Simulation summary

zirconium sulfide (ZrS2) [P63mc] (+2% uniaxial deformation along [11-20]) was studied in HSE06+D3, where its computed minimum direct band gap equals 2.415 eV, its E(ε) − E(0) equals 3.514 meV/atom and its uniaxial tensile stress (negative in compression) equals 2.459 GPa.
Within DD-r2SCANH, Ga4InAs5 [I-4m2] is found to have a computed minimum direct band gap of 0.957 eV. When Ga0.8In0.2As (alloy, F-43m) is measured, the band gap is 1.13 eV (film, 300 K, direct; epitaxial single crystal on (100) GaAs, n = 1e17-1e18 cm-3, electroreflectance).
Within DFT-HSE06, SnCuYSe2S [Cc] (biaxially strained by -1.2% in the (100) plane) is found to have a computed minimum direct band gap of 2.298 eV.
Within v2-sregTM, magnesium aluminum gallium oxide (Mg2AlGa3O8) [R-3m] is found to have a computed minimum direct band gap of 3.764 eV.
Within HISS, Al2In4As3Sb3 [P3m1] (at the lattice parameters of In4Al2P3Sb3) is found to have a computed minimum direct band gap of 0.699 eV.
ordered AlAs0.2Sb0.8 [R3m] (P = 1.5 GPa) was studied in DFT-r2SCAN, where its computed minimum direct band gap equals 0.897 eV.
Within r2SCAN+rVV10, Sr2AsCl [R-3m] (+3% (0001) biaxial strain, out-of-plane dimension fixed) is found to have a computed minimum direct band gap of 1.666 eV.
Cd5S3SeTe [Imm2] was studied in DFT-HSE06, where its computed minimum direct band gap equals 1.368 eV, its arithmetic mean of the Voigt and Reuss shear moduli equals 17.11 GPa, its modulus of elasticity (Hill average) equals 46.32 GPa, its Poisson's ratio (Voigt–Reuss–Hill average) equals 0.354, its polycrystalline longitudinal sound velocity equals 3.836 km s⁻¹ and its isotropic aggregate V_S equals 1.826 km s⁻¹.
ZnRuK2C6N6 [Fm-3m] was studied in TASK, where its computed minimum direct band gap equals 5.702 eV.
NaCl-type NaBr (uniaxially strained by +2% along [110], zero transverse strain) was studied in GW (G0W0 from PBE), where its computed minimum direct band gap equals 6.654 eV. As measured, unstrained NaBr (rock-salt, Fm-3m) has a band gap of 7.5 eV (approximate).
Zn3V2O8 [P-1] (at 15 GPa) was studied in DFT-PBEsol, where its computed minimum direct band gap equals 2.059 eV. In the lab, Zn3V2O8 (Cmce) at ambient pressure shows a band gap of 2.96 eV (powder, UV-vis absorption edge with integrating sphere).
Within DFT-HSE06, cesium magnesium beryllium iodide (CsMgBeI5) [P1] is found to have a computed minimum direct band gap of 4.803 eV.
Ca4Sr2TeSe5 [C2] ([100], [010] shear strain component = +1.12%) was studied in GW (G0W0 from r2SCAN), where its computed minimum direct band gap equals 4.195 eV.
Within HSE06+D3(BJ), AsF4 [P1] (P = 6 GPa) is found to have a computed minimum direct band gap of 7.124 eV.
Within DFT-HSE06, ZrSi2O6 [P-31m] is found to have a computed minimum direct band gap of 5.685 eV.
SrSi2-type BaSi2 (uniaxially strained by +1.5% along [001], zero transverse strain) was studied in DFT-HSE06, where its computed minimum direct band gap equals 0.369 eV, its E(ε) − E(0) equals 1.651 meV/atom and its uniaxial tensile stress (negative in compression) equals 1.374 GPa. Experimentally, BaSi2 (Pnma) has a smallest direct gap of 1.39 eV (film, 500 nm, 295 K, direct absorption edge from photocurrent spectrum).